Task: estimate the PET-MAD-S 1.6 (machine-learned potential) result for hexagonal-diamond Ge (P63/mmc).
Answer: volume 23.0 Å^3/atom
As measured, Ge (Fd-3m) has a volume of 22.64 Å³/atom (298 K, diffraction).

Q: What does mBEEF give for Hf2LaKO6 (P4/mmm)?
A: The volume is 13.7 Å^3/atom.

Task: estimate the LDA result for TaW3CN3 (Pmm2).
Answer: volume 10.1 Å^3/atom

Task: estimate the PBEsol result for TaW3 (Immm) (-2% biaxial strain in the (001) plane).
Answer: volume 15.7 Å^3/atom

Task: estimate the HISS result for Ge3Si6C (Cm) (-1.5% uniaxial strain along [001]).
Answer: volume 18.3 Å^3/atom

Q: What does r²SCAN+D3(BJ) give for Mg2BaO3 (Immm) (at 12 GPa)?
A: The volume is 12.0 Å^3/atom.

Task: estimate the HSE06 result for CdPtW (P4/nmm) (-3% biaxial strain in the (001) plane).
Answer: volume 16.2 Å^3/atom

Task: estimate the PBEsol result for GeSiO4 (Cmmm) (+1.6% biaxial strain in the (010) plane).
Answer: volume 8.9 Å^3/atom